Computed values

When the (10$\bar{1}$1) face of Ba$_{6}$SrZr(BO$_{3}$)$_{6}$ [R$\bar{3}$] (top layer BO, then SrO$_{2}$, from the bulk band edges) is calculated with DFT-r2SCAN, the ionization potential (IP) is 6.15 eV.
When the (100) face of dirubidium chromate [Pnma] (top layer Rb, then 2 O, O, Cr and O, from the bulk band edges) is calculated with DFT-HSE06, the ionization potential (IP) is 7.21 eV.
We ran DFT-HSE06 on the (01$\bar{1}$1) face of dicesium cerium hexachloride [P$\bar{3}$m1] (top layer 2 Cl, then Cl, from the bulk band edges) and found that its ionization potential (IP) is 8.38 eV.
When the (11$\bar{1}$) face of MgGa$_{2}$F$_{6}$ [C2/c] (top layer a half layer of Ga$_{2}$F$_{2}$, then Ga, from the bulk band edges) is calculated with DFT-HSE06, the ionization potential (IP) is 7.80 eV.
We ran r2SCAN+rVV10 on the (114) face of HgCd$_{3}$Te$_{4}$ [P$\bar{4}$m2] (top layer HgCd$_{3}$Te$_{4}$, then HgCd$_{3}$Te$_{4}$, from the bulk band edges) and found that its ionization potential (IP) is 5.38 eV.
When the (001) face of TeSe$_{2}$ [C2/m] (top layer a half layer of Te, then Se, from the bulk band edges) is calculated with r2SCAN+rVV10, the ionization potential (IP) is 4.66 eV.
We ran DFT-HSE06 on the (101) face of Ca$_{2}$Bi [I4/mmm] (top layer Ca, then Ca and Bi, from the bulk band edges) and found that its ionization potential (IP) is 2.98 eV.
When the (010) face of La$_{2}$SiO$_{4}$Se [Pbcm] (top layer La, then 2 O, from the bulk band edges) is calculated with DFT-HSE06, the ionization potential (IP) is 4.37 eV.
When the (31$\bar{1}$) face of lanthanum pyrosilicate [C2/m] (top layer Si, then LaO, from the bulk band edges) is calculated with DFT-HSE06, the ionization potential (IP) is 6.70 eV.
We ran DFT-r2SCAN on the (001) face of SrEr$_{2}$O$_{4}$ [Pnma] (top layer O, then O and Sr, from the bulk band edges) (remark: 4f levels left out) and found that its ionization potential (IP) is 5.62 eV.
When the (100) face of Zn$_{4}$SeS$_{3}$ [P$\bar{4}$3m] (top layer a half layer of Zn, then 2 S, from the bulk band edges) is calculated with DFT-HSE06, the ionization potential (IP) is 6.17 eV.
When the (110) face of titanium(IV) oxide-B (top layer O, then O and Ti, from the bulk band edges) is calculated with DFT-HSE06, the ionization potential (IP) is 8.51 eV. In experiments on TiO2 (P42/mnm), the ionisation energy is 8 eV ((110) face).
We ran DFT-r2SCAN on elpasolite Cs₂NaBiF₆(100) surface [Fm-3m, cubic] (Cs₂F₂-terminated, with NaBiF₄ beneath, from the bulk band edges) and found that its ionization potential (IP) is 5.50 eV.
When the (112) surface of KPb2Br5 [I4/mcm] (ending in half a plane of Br over half a plane of K2Pb2, Br, half a plane of Br and Pb, from the bulk band edges) is calculated with DFT-HSE06, the ionization potential (IP) is 6.64 eV.
We ran DFT-HSE06 on the (110) face of K$_{2}$NaInSb$_{2}$ [Cmce] (top layer K, then Sb and Na, from the bulk band edges) and found that its ionization potential (IP) is 3.89 eV.
We ran r2SCAN+rVV10 on the (012) face of C$_{7}$H$_{6}$NNaO$_{3}$S$_{2}$ [P2$_{1}$2$_{1}$2$_{1}$] (top layer O (out of NaHOS), then H, H, H, NaHS (out of NaHOS) and HO, from the bulk band edges) and found that its ionization potential (IP) is 6.06 eV.